YRu₂P₂ in I4/mmm, no. 139 / MS-PBEl / volume 15.5 Å³ per atom
YCuOSe in P4/nmm / N12 / volume 15.8 Å³ per atom
PdAl₂ in Fm3̄m, no. 225 / EAM (force field) / volume 18.5 Å³ per atom
Ni₄Mg₃In₅ in P4̄3m, no. 215 / r2SCAN / volume 19.1 Å³ per atom
2H-VTe₂ / rVV10 / volume 26.6 Å³ per atom; vs expt.: VTe2 (C2/m): volume 24.47 Å³/atom (diffraction)
AgAl₇ in Fmmm, no. 69 / r2SCAN / volume 16.2 Å³ per atom
RhCuAg₄ in Pmmm, no. 47 / HSE06 / volume 16.2 Å³ per atom
HfSi₂C₃ in P3m1, no. 156 / r2SCAN / volume 12.1 Å³ per atom
ordered CdS₀.₅Se₀.₅ in I4₁/amd, no. 141, under biaxial strain of +1.5% in the (001) plane / TM / volume 21.7 Å³ per atom
CsLiTe in Pnma, no. 62 / r2SCAN+SOC / volume 40.2 Å³ per atom
Ga₅Al₂SbAs₆ in R3m, no. 160, uniaxial strain ∥ [112̄0]: +3% / MACE-MPA-0 (machine-learned potential) / volume 24.7 Å³ per atom
MgZr3 in Pm-3m / HSE06 / volume 22.4 Å³ per atom